Compound; Symmetry; Case; Method; Remark; Result; experimental value
RbAlMo₂O₈ (rubidium aluminum molybdate); P3̄m1; -; PBE0; -; magnetic moment per atom 0.00 μB/atom; -
CuBeBr3; P42/mnm; -; r2SCAN+rVV10; -; magnetic moment per atom 0.00 μB/atom; -
NpNSe; P4/nmm; -; r2SCAN; -; volume 17.1 Å^3/atom; -
H-lanthanum borate; -; -; r2SCAN; -; volume 12.8 Å^3/atom; volume 12.86 Å³/atom (diffraction)
HeTi2Ni2Al10; I4/mmm; -; r2SCAN; -; E_f -0.30 eV per atom; -
Rh₈Sn₁₃Te₁₂; R3̄; -; r2SCAN+rVV10; -; E_f -0.47 eV per atom; -
7 µm thick 4H-SiC layer with a doping concentration of 1 × 10¹⁶ cm⁻³; -; -; VASP (mBJ); -; "breakdown voltage 1080 V; hole impact ionization threshold energy 4.29 eV"; -
KLuSnO₄; Pnma; -; r2SCAN; -; volume 13.8 Å^3/atom; -
Rh on 3-plane AlP on Si(110); -; -; our DFT code (r2SCAN); -; electron barrier height 0.960 eV; -
LaZnSn; P63/mmc; -; PBEsol; -; "mass density 7.06 g/cc; N(E_F) 0.84 per eV per atom"; -
cation-first AlAs-on-Ga₃InAs₄ heterojunction at a strain of +1%; -; -; our DFT code (r2SCAN); positive if it keeps its carrier in the second material; conduction band discontinuity 0.719 eV; -
Ta₃MnIn₂; P4mm; -; r2SCAN; -; "mass density 12.33 g/cc; E_compound − E_competing phases 172 meV atom⁻¹; atomisation energy per atom 5.19 eV per atom; N(E_F) 0.77 per eV per atom"; -
PbHfS3; Pnma; -; r2SCAN; -; volume 24.3 Å^3/atom; volume 23.40 Å³/atom (diffraction)
diamond (C), doped with 10^19 cm⁻³ Be, grown at 1700 °C; -; -; our DFT code (r2SCAN); an upper limit; log10 of the number of compensating elementary charges per cm³ 12; -
BaIn₃I₅; Cmcm; -; r2SCAN+rVV10; -; E_f -0.99 eV per atom; -
Rb₂Ba₅Au₁₀Sn₂; R3̄m; nonmagnetic calculation; PBE; -; volume 33.9 Å^3/atom; -